{"compound": "FLaO2V", "space_group": "Pnma", "method": "r2SCAN+U", "shear elastic modulus [GPa]": 42, "Young's modulus (Y) [GPa]": 112}
{"compound": "dizirconium carbide", "space_group": "P4_2/mnm", "method": "DFT-PBEsol", "shear elastic modulus [GPa]": 83, "Young's modulus (Y) [GPa]": 214}
{"compound": "Mn4S7Sb2", "space_group": "P-1", "method": "r2SCAN+rVV10", "shear elastic modulus [GPa]": 29, "Young's modulus (Y) [GPa]": 76}
{"compound": "olivine-type beryllium aluminate", "method": "DFT (r2SCAN)", "shear elastic modulus [GPa]": 163, "Young's modulus (Y) [GPa]": 398, "lab value": "shear modulus 160 GPa (single crystal, aggregate average of measured single-crystal elastic constants), Young's modulus 451 GPa (alexandrite)"}
{"compound": "Zr2CN", "space_group": "C2/m", "method": "DFT (r2SCAN)", "shear elastic modulus [GPa]": 182, "Young's modulus (Y) [GPa]": 438}
{"compound": "OSSc2", "space_group": "P-3m1", "method": "DFT (r2SCAN)", "shear elastic modulus [GPa]": 61, "Young's modulus (Y) [GPa]": 153}
{"compound": "Cu3O8Y3", "space_group": "P2_1", "method": "r2SCAN+U", "shear elastic modulus [GPa]": 57, "Young's modulus (Y) [GPa]": 149}
{"compound": "bismuth nickelate", "space_group": "Pnma", "method": "DFT (r2SCAN)", "shear elastic modulus [GPa]": 66, "Young's modulus (Y) [GPa]": 172}
{"compound": "vanadium pentoxide", "space_group": "Cc", "method": "r2SCAN+D4", "shear elastic modulus [GPa]": 28, "Young's modulus (Y) [GPa]": 68}
{"compound": "Ni3Zn", "space_group": "Pm-3m", "method": "DFT (r2SCAN)", "shear elastic modulus [GPa]": 77, "Young's modulus (Y) [GPa]": 203}
{"compound": "Cs4SSe3Te2", "space_group": "Pm", "method": "r2SCAN+rVV10", "shear elastic modulus [GPa]": 10, "Young's modulus (Y) [GPa]": 25}
{"compound": "Hf3N4Ta", "space_group": "Pm-3m", "method": "DFT (r2SCAN)", "shear elastic modulus [GPa]": 160, "Young's modulus (Y) [GPa]": 406}
{"compound": "scandium aluminate", "space_group": "Pnma", "method": "DFT (r2SCAN)", "shear elastic modulus [GPa]": 86, "Young's modulus (Y) [GPa]": 220, "lab value": "ScAlO3 (perovskite, Pnma): shear modulus 140 GPa (isotropic aggregate)"}
{"compound": "Ga2O7Pt2", "space_group": "C2/m", "method": "DFT (r2SCAN)", "shear elastic modulus [GPa]": 59, "Young's modulus (Y) [GPa]": 152}
{"compound": "TaO2", "space_group": "C2/m", "method": "r2SCAN+rVV10", "shear elastic modulus [GPa]": 118, "Young's modulus (Y) [GPa]": 306}
{"compound": "Be2Ge3O8", "space_group": "Pmn2_1", "method": "DFT (r2SCAN)", "shear elastic modulus [GPa]": 133, "Young's modulus (Y) [GPa]": 332}
{"compound": "vulcanite copper monotelluride", "space_group": "Pmmn", "method": "r2SCAN+D4", "shear elastic modulus [GPa]": 15, "Young's modulus (Y) [GPa]": 39}
{"compound": "Ti7N6", "space_group": "R-3", "method": "DFT (r2SCAN)", "shear elastic modulus [GPa]": 168, "Young's modulus (Y) [GPa]": 412}
{"compound": "GeInPSi", "space_group": "Cc", "method": "r2SCAN+rVV10", "shear elastic modulus [GPa]": 46, "Young's modulus (Y) [GPa]": 114}
{"compound": "defect pyrochlore potassium tantalate", "method": "DFT (r2SCAN)", "shear elastic modulus [GPa]": 92, "Young's modulus (Y) [GPa]": 226, "lab value": "KTaO3 (Pm-3m): shear modulus 124 GPa, Young's modulus 316 GPa"}
{"compound": "AuGa2Ge7Ir8Ta9", "space_group": "Imm2", "method": "DFT (r2SCAN)", "shear elastic modulus [GPa]": 82, "Young's modulus (Y) [GPa]": 217}
{"compound": "Ac4GeS3", "space_group": "I4/mmm", "method": "DFT (r2SCAN)", "shear elastic modulus [GPa]": 39, "Young's modulus (Y) [GPa]": 97}
{"compound": "AlBe4Fe", "space_group": "F-43m", "method": "DFT-PBEsol", "shear elastic modulus [GPa]": 139, "Young's modulus (Y) [GPa]": 322}
{"compound": "Ag2Cs2GaRbS4", "space_group": "P2_1/c", "method": "r2SCAN+rVV10", "shear elastic modulus [GPa]": 8, "Young's modulus (Y) [GPa]": 21}
{"compound": "AgCdGaP2S2Si", "space_group": "P-42_1m", "method": "DFT (r2SCAN)", "shear elastic modulus [GPa]": 27, "Young's modulus (Y) [GPa]": 72}
{"compound": "MgMnO2", "space_group": "R-3m", "method": "r2SCAN+U", "shear elastic modulus [GPa]": 94, "Young's modulus (Y) [GPa]": 236}
{"compound": "CH3NH3Na2InSi(BF4)2F6", "space_group": "P1", "method": "DFT (r2SCAN)", "shear elastic modulus [GPa]": 3, "Young's modulus (Y) [GPa]": 8}
{"compound": "CaSnTe2", "space_group": "P4/nmm", "method": "r2SCAN+rVV10", "shear elastic modulus [GPa]": 28, "Young's modulus (Y) [GPa]": 68}
{"compound": "N4Nb2Ta", "space_group": "P4/mmm", "method": "DFT-PBEsol", "shear elastic modulus [GPa]": 197, "Young's modulus (Y) [GPa]": 492}
{"compound": "half-Heusler MnPtSn", "space_group": "F-43m", "method": "DFT (r2SCAN)", "shear elastic modulus [GPa]": 31, "Young's modulus (Y) [GPa]": 84}
{"compound": "AgCu3O4", "space_group": "P4_2/m", "method": "r2SCAN+U", "shear elastic modulus [GPa]": 37, "Young's modulus (Y) [GPa]": 104}
{"compound": "LaNiSn2", "space_group": "Cmcm", "method": "DFT (r2SCAN)", "shear elastic modulus [GPa]": 39, "Young's modulus (Y) [GPa]": 101}